First-principles data

ordered In0.5Ga0.5P0.5As0.5 (R3m, rhombohedral); PBE+D3(BJ) (remark: without LO-TO splitting); top optical phonon 321 cm-1
TiSiO4 (F-43m); DFT (PBE) (remark: without LO-TO splitting); top optical phonon 1053 cm-1
Te-I, under 1.5 GPa; PBE+D3(BJ) (remark: without LO-TO splitting); top optical phonon 127 cm-1; vs experiment: Te (P3221) at ambient pressure: highest zone-centre phonon 141 cm⁻¹ (Raman at room temperature)
tetragonal WO3 (P4/ncc, tetragonal); DFT (PBE) (remark: without LO-TO splitting); top optical phonon 1039 cm-1
Cd2WGeO6 (R3, rhombohedral); PET-MAD-S 1.6 (machine-learned potential) (remark: without LO-TO splitting); top optical phonon 754 cm-1
K2TaNbO6 (Fm-3m); r2SCAN meta-GGA (remark: without LO-TO splitting); top optical phonon 911 cm-1
TiN (Fm-3m), on the lattice of ZrN; MACE-MPA-0 (machine-learned potential) (remark: without LO-TO splitting); top optical phonon 178 cm-1
Ga2AlSb3 (P3m1); DFT (PBE) (remark: without LO-TO splitting); top optical phonon 308 cm-1
Sb3AlPAs3 (Pm, monoclinic); DFT (PBEsol) (remark: without LO-TO splitting); top optical phonon 281 cm-1
ordered Hf0.25Zr0.25Ti0.5O2 (Pmm2, orthorhombic); MACE-MPA-0+D3(BJ) (machine-learned potential) (remark: without LO-TO splitting); top optical phonon 637 cm-1
ordered In0.5Al0.5N (P3m1, trigonal), (0001)-plane biaxial strain: +1%; PET-OMat-S (machine-learned potential) (remark: without LO-TO splitting); top optical phonon 685 cm-1
1T-HfS2 (P-3m1, trigonal), (0001)-plane biaxial strain: +1.6%; PBE+D3(BJ) (remark: without LO-TO splitting); top optical phonon 324 cm-1; vs experiment: unstrained HfS2 (P-3m1): highest zone-centre phonon 336 cm⁻¹ (single crystal, Raman scattering)